r2SCAN predicts that I2 S2 Ta1 (space group No. 12) has a bulk modulus B_0 of 15 GPa.
r2SCAN predicts that vanadyl arsenate (space group No. 9) has a bulk modulus B_0 of 53 GPa.
r2SCAN+U gives Li1 Mg1 Ni1 O4 Sc1 (space group No. 123) a bulk modulus B_0 of 178 GPa.
r2SCAN predicts that Ba2 O6 Ru1 (space group No. 225) has a bulk modulus B_0 of 65 GPa.
r2SCAN predicts that Hf3 O3 Sc2 (space group No. 194) has a bulk modulus B_0 of 165 GPa.
r2SCAN predicts that Ag1 Ir1 O2 (space group No. 166) has a bulk modulus B_0 of 168 GPa.
r2SCAN+rVV10 predicts that LaAcO2S (space group P3m1) has a bulk modulus B_0 of 102 GPa.
r2SCAN predicts that Al1 Be1 Nd3 S4 Se3 (space group No. 186) has a bulk modulus B_0 of 63 GPa.
r2SCAN gives Ge2 Pb1 Sn1 Y2 (space group No. 59) a bulk modulus B_0 of 61 GPa.
PBEsol predicts that Cs1 O16 Sb1 Te3 Zn4 (space group No. 2) has a bulk modulus B_0 of 90 GPa.
r2SCAN gives TaC (space group P63/mmc) a bulk modulus B_0 of 339 GPa. Experimentally, TaC (Fm-3m) has a bulk modulus of 344 GPa (room-temperature experiment of Brown et al. 1966).
r2SCAN+rVV10 predicts that In3 Li3 Se4 Si1 Te4 (space group No. 3) has a bulk modulus B_0 of 29 GPa.